First-principles data

Within evGW0@r²SCAN, triclinic KB3S5 (space group #1) (-2.4% uniaxial strain parallel to [010]) is found to have a calculated band gap of 4.56 eV.

orthorhombic NbVB4 (space group #47) (superlattice, 1/1 stacking) was studied in DFT-HSE06, where its electronic density of states near the Fermi level (within about 0.4 eV) equals 0.309 states/eV per atom.

orthorhombic Bi2S2BrI (space group #25) was studied in DD-r²SCANH, where its calculated band gap equals 2.26 eV.

hexagonal Ta4InC2P (space group #187) was studied in optB88-vdW, where its E_form equals -0.60 eV atom⁻¹.

tetragonal Ga3P2As (space group #119) was studied in DFT-PBEsol, where its E_form equals -0.37 eV atom⁻¹.

rhombohedral La2TeH4 (space group #166) was studied in DFT-PBEsol, where its electron effective mass equals 0.71 mₑ.

Within DFT-r2SCAN, tetragonal Cs2Na2OIBr (space group #107) (remark: doubtful) is found to have a directional harmonic mean hole mass ⟨1/mh*⟩⁻¹ of 2.279 mₑ.

orthorhombic NbVIr2O8 (space group #71) was studied in PBEsol+U, where its calculated band gap equals 0.00 eV.

Within DFT (LDA), trigonal CdZn2S3 (space group #156) (biaxially strained by +1.6% in the (11-20) plane) is found to have an electron effective mass of 0.15 mₑ.

Within rigid-ion Morse (force field), MnZnO2 (space group P-4m2) is found to have a maximum phonon frequency at Γ (simulation cell) of 586.8 1/cm and an energy of mixing ΔE_mix (reference states: ZnO and MnO, both in space group F-43m) of 6.509 meV per atom.

trigonal ZrSn2S3Se3 (space group #156) (biaxially strained by +1% in the (0001) plane) was studied in DD-r²SCANH, where its calculated band gap equals 1.57 eV.

monoclinic Th3Se3H3IBr2 (space group #8) was studied in vdW-DF-cx, where its calculated band gap equals 2.55 eV.

Within HSEsol, rhombohedral CaZn3SeTe3 (space group #160) is found to have a calculated band gap of 2.09 eV.

Within LC-ωPBE, trigonal InAlWO6 (space group #163) (biaxially strained by +3% in the (0001) plane) (remark: doubtful: the run may have ended in a false, metastable or unconverged electronic or spin state) is found to have a calculated band gap of 9.68 eV.

Within DFT-r2SCAN, cubic RhCuAs (space group #216) is found to have a calculated band gap of 0.00 eV.

Within DFT-r2SCAN, emplectite CuBiS2 (at 1.5 GPa) is found to have a minimum optical phonon frequency ω_min at the Γ point (imaginary modes negative) of 25.77 1/cm, an average κL at 300 K of 3.107 W/m·K and an isotropic average of the lattice thermal conductivity tensor at 300 K in the absence of isotopic disorder of 3.112 W/m·K. Experiment gives CuBiS2 (Pnma) at ambient pressure a thermal conductivity of 0.5 W/(m K) (300 K).

orthorhombic TaNb2Co6Cu3 (space group #71) was studied in DFT-PBEsol, where its E_form equals -0.11 eV atom⁻¹.

Within rVV10, triclinic MnPtS4 (space group #2) is found to have a magnetic moment of 0.00 Bohr magnetons per atom.

Within DFT-HSE06, tetragonal Mg3AgCu2 (space group #123) is found to have a volume of 16.7 Å³ per atom.

Within r²SCAN+D3(BJ), tetragonal Ta2Se (space group #129) (-2.4% uniaxial strain parallel to [110]) is found to have a mean lateral strain ε_lat of 0.777 %.

Within GAM, cubic ScRuNiGa (space group #216) (keeping the ScRuNiAl lattice) (remark: without LO-TO splitting) is found to have a maximum zone-center phonon frequency (no LO-TO splitting) of 279 1/cm.

Within r²SCAN+rVV10+SOC, trigonal Ti2S2SeTe (space group #156) is found to have a calculated band gap of 0.00 eV.

tetragonal TiRh2Li (space group #123) (keeping the TiRh2Zn lattice) was studied in DFT-PBEsol (remark: doubtful), where its ρλ product along [001] equals 9.310 10⁻¹⁶ Ω m².

Within DFT-HSE06, cubic Co3MgC (space group #221) (keeping the Co3ZnC lattice) (remark: doubtful) is found to have a minimum optical phonon frequency ω_min at the Γ point (imaginary modes negative) of 171.5 1/cm.